rutile (TiO2)
functional: HSE06
calculated widest gap near the Fermi level: 3.350 eV
calculated gap between filled and empty levels: 3.350 eV
experiment: band gap 3.05 eV (rutile, approximate)

TiHfO4 (Pmc21, #26), Nb_Ti defect, 1 in 4
functional: PBEsol
remark: doubtful: the moment doesn't fit the electron count, so bands are partly filled on this k-mesh
calculated widest gap near the Fermi level: 2.880 eV
calculated gap between filled and empty levels: 0.000 eV
experiment: TiHfO4 (orthorhombic, Pbcn): optical gap 3.42 eV (nanostructure, nanocrystalline sputtered film, allowed indirect transition, optical transmission)

Ge2STe (Cm), C substituting for Ge (site 4 of 4), 1 in 16
functional: RPBE
calculated widest gap near the Fermi level: 0.345 eV
calculated gap between filled and empty levels: 0.345 eV

Ti2N2O (Cmc21)
functional: HSE06
calculated widest gap near the Fermi level: 3.228 eV
calculated gap between filled and empty levels: 3.228 eV

quartz-type GeO2
functional: r2SCANh
calculated widest gap near the Fermi level: 4.813 eV
calculated gap between filled and empty levels: 4.813 eV
experiment: band gap 6.6 eV (hexagonal, quartz type)

Sn3S4Se2, P_S defect (site 2 of 4) in a sheet, 1 in 12
functional: HSE06
remark: doubtful
calculated widest gap near the Fermi level: 0.701 eV
net spin moment of the cell: 1 μB

Pt3SSe5, P substituting for S in a sheet, 1 in 4
functional: HSEsol
remark: doubtful
calculated widest gap near the Fermi level: 0.957 eV

Au2S (Pn-3m, #224)
functional: PBE
calculated widest gap near the Fermi level: 1.840 eV
calculated gap between filled and empty levels: 1.840 eV

CdHgTe2 (R3m), In substituting for Hg, 1 in 7
functional: LAK
calculated widest gap near the Fermi level: 0.208 eV
calculated gap between filled and empty levels: 0.000 eV

CaKCO3F (P-6m2, #187), V_Ca⁰ defect, 28-atom cell
functional: HSE06@PBE
calculated widest gap near the Fermi level: 6.319 eV
calculated gap between filled and empty levels: 0.483 eV

zabuyelite (Li2CO3), V_Li⁰ defect, 36-atom cell
functional: PBE
calculated widest gap near the Fermi level: 5.067 eV
calculated gap between filled and empty levels: 0.000 eV
experiment: undoped Li2CO3 (C2/c): optical gap 7.5 eV (roughly, between 7.1 and 7.6 eV by the onset's assumed shape, at 295 K, by reflection electron energy loss spectroscopy)

Sb4Te5Se (P1, #1), V_Te⁰ defect (site 1 of 5), 30-atom cell
functional: r2SCAN0
calculated widest gap near the Fermi level: 1.109 eV
calculated gap between filled and empty levels: 1.109 eV